Computed values

1. RbTaO3 (Pm-3m): DFT-r2SCAN mean atomic volume 13.1 Å^3/atom; vs experiment: RbTaO3 (C2/m): volume = 16.53 Å³/atom (diffraction)
2. Ba3Sc4O9 (R-3, #148), under biaxial strain of -3% in the (0001) plane: DFT-r2SCAN strain energy per atom 26.92 meV per atom, average in-plane stress (tensile positive) -9.860 GPa
3. Hf3TiS5Se3 (P3m1, #156): DFT (LDA) mean density of states in a window of roughly ±0.4 eV centred on E_F 0.182 states/eV per atom
4. ordered Cd0.75Hg0.25Te (Fmm2, #42), +0.75% uniaxial strain parallel to [110]: DFT-PBEsol (remark: doubtful: it relaxed to a cell whose proportions differ from the given one's by over 8%) mean atomic volume 34.4 Å^3/atom
5. LaIr2SnSi (I4mm, #107): DFT-PBEsol E_form -0.81 eV/atom
6. AlFeO3 (R-3c): DFT-r2SCAN net magnetic moment μ 1.00 μ_B/atom; vs experiment: AlFeO3 (orthorhombic, Pna21): saturation moment per atom = 0.08 μB (powder, approximate, spontaneous magnetization per Fe)
7. Pb3STeSe (C2/m, #12): DFT-PBEsol (remark: doubtful) CBM effective mass 0.11 m0
8. ZnCdSe4 (P21/c): CAM-B3LYP calculated band gap E_g 4.37 eV
9. ordered Zr0.75Ti0.25Sb (P-3m1, #164): MACE-MPA-0 (machine-learned potential) transverse elastic wave velocity in the polycrystal 2.673 km/s, Debye temperature from elastic constants 307.7 K
10. TiPt4Cu (F-43m): MACE-MPA-0 (machine-learned potential) (remark: without LO-TO splitting) highest-frequency Γ mode without LO–TO splitting 276 cm^-1
11. FeRu4In5 (P4/mmm, #123): AM05 net magnetic moment μ 0.23 μ_B/atom
12. LuVO3 perovskite: PET-OMat-S (machine-learned potential) mean atomic volume 11.2 Å^3/atom
13. C12H12N2Te2 (P-1, #2): B3PW91 calculated E_g (direct) 2.683 eV
14. SrPtSb2O6 (R3, #146): DFT-r2SCAN (remark: doubtful: it relaxed to a cell whose proportions differ from the given one's by over 8%) calculated band gap E_g 1.87 eV
15. BaSrBi4O12 (C2/m, #12), under biaxial strain of +1.6% in the (001) plane, other dimensions fixed: DSH calculated band gap E_g 3.59 eV
16. Ti3IrNi3Si5 (R3m, #160): MACE-MPA-0 (machine-learned potential) wavenumber of the lowest-lying optical phonon at the Brillouin zone centre (negative if imaginary) 11.65 cm^-1
17. K2HgSiTe4 (I-42m, #121): DFT-r2SCAN (remark: doubtful) direction-averaged hole mass m_h (harmonic mean) 0.763 m0
18. carbon dioxide (Pbcn, #60), under an applied pressure of 4.5 GPa: r²SCAN+rVV10 mean atomic volume 11.0 Å^3/atom; vs experiment: CO2 (Pa-3) at ambient pressure: volume = 14.82 Å³/atom (150 K, diffraction)
19. C7H8N4S (P21, #4), under biaxial strain of -3% in the (001) plane, other dimensions fixed: vdW-DF3-opt1 calculated E_g (direct) 2.636 eV
20. LiCd2GaTe4 (I-42m, #121): WC (remark: doubtful: it includes the strain energy of another functional's geometry) E_form -0.47 eV/atom
21. Co2PtNi2Al5 (P4mm): SevenNet-l3i5 (machine-learned potential) wavenumber of the lowest-lying optical phonon at the Brillouin zone centre (negative if imaginary) 46.96 cm^-1
22. Cd2Zn4S2TeSe3 (Cm, #8), +2% uniaxial strain parallel to [001]: Stillinger-Weber (force field) mean atomic volume 24.7 Å^3/atom
23. magnesium metaphosphate (P-31m, #162): HSE12 calculated band gap E_g 9.09 eV
24. C14H16N2O6 (P-1), at 8 GPa: DD-r²SCANH calculated E_g (direct) 3.001 eV